DFT results

ZrMnO2Br2 [Pmm2, #25]
functional: rev-vdW-DF2
atomic volume: 21 A^3/atom

SnZrSr2O6 [Amm2, #38]
functional: r2SCAN meta-GGA
remark: doubtful
atomic volume: 14 A^3/atom

Sn2STe3 [P3m1]
functional: rev-vdW-DF2
atomic volume: 30 A^3/atom

PdHfTe4 [P2/m, #10]
functional: rev-vdW-DF2
atomic volume: 29 A^3/atom

ZnC2Se2 [Pc, #7]
functional: DFT-LDA
atomic volume: 15 A^3/atom

CdCaTe2Se8 [I-4, #82], at 4 GPa
functional: PET-OMat-S (machine-learned potential)
atomic volume: 26 A^3/atom

PbFe3SeO8 [Fdd2, #43]
functional: PBE+U
atomic volume: 14 A^3/atom

MgPb2S2Se [P-3m1, #164]
functional: SevenNet-l3i5 (machine-learned potential)
atomic volume: 25 A^3/atom

Ni2GeSi [Pmn21, #31], +1.5% uniaxial strain along [001]
functional: PET-MAD-S 1.6 (machine-learned potential)
atomic volume: 13 A^3/atom

CdHfSi2O7 [C2]
functional: revPBE
atomic volume: 13 A^3/atom

Rh3NdC [Pm-3m, #221], -0.75% biaxial strain in the (001) plane
functional: PET-OMat-S (machine-learned potential)
atomic volume: 15 A^3/atom

TiLi2O3 [C2/m, #12], C2/m order with 39% unlike pairs
functional: SevenNet-l3i5 (machine-learned potential)
atomic volume: 10 A^3/atom
measured: TiLi2O3 (C2/c): volume 8.86 Å³/atom (diffraction)